Calculated properties

We ran evGW@r2SCAN on K3AuC4N4 (space group R3c) and found that its theoretical lowest direct band-gap energy E_dir is 7.931 eV.

We ran HSE06 on LaBiO2Cl2 (space group P4mm) and found that its theoretical lowest direct band-gap energy E_dir is 3.885 eV.

When GeH3Cl (space group Cmc2_1) (external pressure of 1.5 GPa) is calculated with GW (G0W0@HSE06), the theoretical lowest direct band-gap energy E_dir is 7.952 eV.

We ran rev-vdW-DF2 on TaO2F (space group Imma) and found that its theoretical lowest direct band-gap energy E_dir is 2.543 eV. Experiment gives TaO2F (Pm-3m) an optical gap of 4.1 eV (powder, diffuse reflectance).

We ran HSE06+D3(BJ) on tungstenite (WS2) (space group P6_3/mmc) (uniaxially strained by +1% along [1-100]) and found that its theoretical lowest direct band-gap energy E_dir is 2.189 eV. As measured, WS2 (P63/mmc) has a smallest direct gap of 1.97 eV (roughly, as the A exciton's energy, at an unstated temperature, by spectroscopic ellipsometry, on exfoliated multilayer flakes).

We ran HSEsol on LaAgCdSb2 (space group P3m1) and found that its theoretical lowest direct band-gap energy E_dir is 0.919 eV.

When Sr4Se2BrCl3 (space group Cm) is calculated with HSE06, the theoretical lowest direct band-gap energy E_dir is 4.501 eV.

When CaSnTe2 (space group R-3m) (on the lattice of SrSnTe2) is calculated with PBEsol, the theoretical lowest direct band-gap energy E_dir is 1.042 eV.

When Sn3SeTe2 (space group Immm) (on the lattice of Pb3SeTe2) is calculated with HSE06, the theoretical lowest direct band-gap energy E_dir is 0.250 eV.

When Rb2InBiI6 (space group R-3) (-3.6% biaxial strain in the (11-20) plane, other dimensions held) is calculated with HSE06, the theoretical lowest direct band-gap energy E_dir is 0.675 eV.

When PN (space group C2/m) is calculated with HSE06+D3(BJ), the theoretical lowest direct band-gap energy E_dir is 2.918 eV.

We ran r2SCAN+D3(BJ) on BiSbSeTe2 (space group P2/m) (uniaxially strained by +0.75% along [010]) and found that its theoretical lowest direct band-gap energy E_dir is 0.320 eV.

We ran HSE06+D3 on CO (space group Pnma) and found that its theoretical lowest direct band-gap energy E_dir is 7.699 eV.

We ran HSE06+D3 on HfS2 (space group R-3m) (+1% uniaxial strain along [0001]) and found that its theoretical lowest direct band-gap energy E_dir is 2.957 eV, its energy difference ΔE with respect to the unstrained lattice is 0.013 meV atom⁻¹ and its σ_uniaxial (tensile > 0) is 0.198 GPa.

We ran HSE06 on HgSc4Sb4S (space group R3m) and found that its theoretical lowest direct band-gap energy E_dir is 1.289 eV.

We ran PBEsol0 on MgTe (space group P4_2/mnm) and found that its theoretical lowest direct band-gap energy E_dir is 3.936 eV. In experiments on MgTe (zincblende, F-43m), the band gap is 3.4 eV (direct, low temperature).